Simulation summary

crystal, space group, case, expt., functional, remark, atomic volume [Å³ per atom]
In4Al3P5As2, R3m, at 2 GPa, -, CHGNet 0.3.0 (machine-learned potential), -, 23.5
RbHfBr3, P63/mmc, -, -, DFT (LDA), -, 28.0
TaMo2, Fd-3m, -, -, optB88-vdW, -, 17.1
CaPdPO6, P312, -, -, TM, -, 11.5
KYO2, R-3m, -, -, PET-OMat-S (machine-learned potential), -, 16.4
Ta5Fe, Cmmm, no spin, -, DFT-PBEsol, -, 16.4
NaTbSe2, R-3m, +1.5% biaxial strain in the (11-20) plane, -, DFT-PBEsol, -, 25.7
Cd3HgZn4Se8, R3m, at 6 GPa, -, DFT-r2SCAN, -, 23.7
Ag4Cd2SiGeS8, Pm, -1% biaxial strain in the (001) plane, -, DFT-PBEsol, -, 21.7
RuO4, C2/c, at 3 GPa, -, PET-MAD-S 1.6+D3(BJ) (machine-learned potential), -, 13.3
Y6AgIn5, Cmmm, +1.6% uniaxial strain along [001], -, DFT-PBEsol, -, 25.2
V7Mo2, C2/m, at 6 GPa, -, optB88-vdW, -, 13.6
Ga4BN2P3, R3m, -, -, PET-OMAD-S (machine-learned potential), -, 15.3
Pd5Cu3, P63/mcm, -, -, MACE-MPA-0 (machine-learned potential), -, 14.7
SrPt4O8, R-3m, -, -, CHGNet 0.3.0 (machine-learned potential), -, 15.6
In5HfN6, C2/m, -, -, PET-OMat-S (machine-learned potential), -, 13.2
Ni9InSn2, P4/mmm, -, -, MS-PBEl, doubtful, 12.6
Ba2Cu6In, P-3m1, -, -, TM, -, 19.5
GeCu3O4, Pc, -, -, SevenNet-0 (machine-learned potential), -, 12.4
Sc4PSeS2, P2/m, -2% biaxial strain in the (100) plane, -, PET-OMat-S (machine-learned potential), -, 18.4
C2H3As, Cmc21, -, -, vdW-DF3-opt1, -, 13.0
Au2AlAsSe4, I-4, -, -, PET-OMat-S (machine-learned potential), -, 26.6
Ti5Ni2Si2Ge2, P3m1, -, -, DFT-PBEsol, -, 14.8
InGaSSe, P3m1, -, -, r2SCAN+D3(BJ), -, 25.3
WAs, Pnma, +1% biaxial strain in the (001) plane, -, CHGNet 0.3.0 (machine-learned potential), -, 16.8
MnIr2Al3, P4/mmm, -1.2% biaxial strain in the (110) plane, -, DFT-PBEsol, -, 12.8
CaO2, Fm-3m, -, -, DFT (LDA), -, 13.1
MgVSbO6, Cm, -, -, DFT-PBEsol, -, 11.7
Ti3Zr3VBi2, P-62m, -, -, r2SCAN+SOC, -, 20.8
BiO2, C2/c, -, volume 13.98 Å³/atom (diffraction), MACE-MPA-0 (machine-learned potential), -, 15.0
L10 FePd, -, -, -, PET-OMat-S (machine-learned potential), -, 13.0
MgInF5, Immm, -, -, PET-MAD-S 1.6 (machine-learned potential), -, 13.6